Simulation summary

A (11-20)-oriented surface of InBP2 in R3m (9.1 Å film) was studied in PET-MAD-S 1.6 (machine-learned potential), where its surface formation energy equals 0.1 J m⁻².
Within r²SCAN, a (010)-oriented surface of Au2GeBi2 in P-1 (12.0 Å film) is found to have a mean density of states in a window of roughly ±0.2 eV centred on E_F of 0.400 states/eV per atom.
Within evGW0@r2SCAN, Ca3Mg6Sb2PAs3 in P31m is found to have a theoretical bandgap of 2.1 eV.
The (11-20) surface of InAl2P2Sb in P3m1 (8.1 Å film) was studied in HSE12, where its theoretical bandgap equals 1.6 eV.
Within SCAN+rVV10, the point defect Nb_Hf (site 1 of 2) in Hf4TaSe10 in P-1 (1 in 8) (remark: doubtful: it includes the strain energy of another functional's geometry) is found to have an energy of substitution of 2.0 eV.
V6Cr3MoAl2 in I4mm was studied in r²SCAN, where its ρ equals 6.387 g/cm^3, its ⟨d_NN⟩ equals 2.531 Å, its cell parameter a equals 4.256 Å, its c-axis lattice parameter equals 17.56 Å, its average bond length from Cr to its 8 closest atoms equals 2.540 Å and its average bond length from Mo to its 8 closest atoms equals 2.558 Å.
A (110)-oriented surface of YTaIr2Sb2 in Pmn21 (12.0 Å film) was studied in HSE06, where its ionization energy equals 4.0 eV.
Within SevenNet-0 (machine-learned potential), a (100)-oriented surface of FeRh2Pt in I-4m2 (7.6 Å film) is found to have a surface formation energy of 1.9 J m⁻².
Within HSE06, a (010)-oriented surface of BaCaCdPAs in Cmc21 (8.6 Å film) is found to have a theoretical direct band gap of 1.073 eV.
Within HSE06, a (110)-oriented surface of USb in Pm-3m (10.4 Å film) is found to have a theoretical bandgap of 0.0 eV. As measured, bulk USb (NaCl type, Fm-3m) has a band gap of 0 eV (metallic, no gap).
Within HSE06, a 2D sheet of YFeF6 is found to have an electron affinity (EA) of 5.1 eV.
Within HSE06, a (11-20)-oriented surface of Y2NiAs2 in P63/mmc (4.0 Å film) is found to have an electron affinity (EA) of 3.2 eV.
The neutral point defect V_Si (next to 3 C) in Si4C3Ge in Pmc21 (32-atom cell) was studied in BEEF-vdW, where its theoretical widest gap in the density of states around E_F equals 0.443 eV and its theoretical energy gap between occupied and unoccupied states equals 0.000 eV.
Within rMS-RPBEl, Ba2Mg2Ga in C2/c is found to have a mean density of states in a window of roughly ±0.4 eV centred on E_F of 0.669 states/eV per atom.
ordered Zr0.25Ti1.75C in Pm was studied in HISS, where its mean density of states in a window of roughly ±0.4 eV centred on E_F equals 0.473 states/eV per atom.
Within BEEF-vdW, the point defect Sb_Si (site 1 of 3) in Zr2Co12Si7 in P-6 (1 in 14) is found to have a theoretical energy gap between occupied and unoccupied states of 0.000 eV.
Within r2SCAN+SOC, Sn2Zr3Se8 in C2/m is found to have a m_e* of 0.43 mₑ.
A (001) film of NbNi3 (about 14 Å thick) was studied in PBEsol, where its vacuum work function equals 4.3 eV.
Within HSE06, the (100) surface of MgLaPd2Zn in I-4m2 (4.0 Å film) (remark: doubtful) is found to have a vacuum work function of 3.5 eV.
Within HSE06, a (110) slab of Ta3Pt4 (about 7 Å thick, with Ti for the outermost Ta) is found to have a theoretical bandgap of 0.0 eV.
Within MS-B86bl, a (10-10)-oriented surface of Y2ZrRh3 in P-3m1 (16.3 Å film) is found to have a mean density of states in a window of roughly ±0.2 eV centred on E_F of 0.523 states/eV per atom.
Within r²SCAN, GaSb is found to have a theoretical widest gap in the density of states around E_F of 0.389 eV and a theoretical energy gap between occupied and unoccupied states of 0.389 eV. In experiments on it, the band gap is 0.81 eV (zincblende, 4 K).
Within HSE06, Ag5Cu4 in P-3m1 (remark: doubtful: it includes the strain energy of another functional's geometry) is found to have a heat of formation of 0.1 eV/atom.
A (0001) film of FeCo4 (about 8 Å thick ({111} on the underlying cubic axes)) was studied in vdW-DF2, where its theoretical bandgap equals 0.0 eV.